## (112̄0)-oriented Al₃As₂Sb surface [P3m1, No. 156], d_slab = 4.1 Å
r2SCAN+rVV10 results
computed band-gap energy: 2.11 eV

## WMoS₄ [Cm, No. 8], isolated sheet, thickness of 2 layers
PBE+D3(BJ) results
computed band-gap energy: 1.19 eV
experimental value: WMoS4 (alloy, P63/mmc): optical gap = 1.87 eV (1 layer, reflectance contrast at room temperature)

## (112̄0)-oriented CdZnS₂ surface [R3m, No. 160], d_slab = 4.0 Å
HSE06@PBE results
computed band-gap energy: 3.40 eV

## In₂VPO₈ [Amm2, No. 38]
GW (G₀W₀@PBE) results
computed band-gap energy: 4.74 eV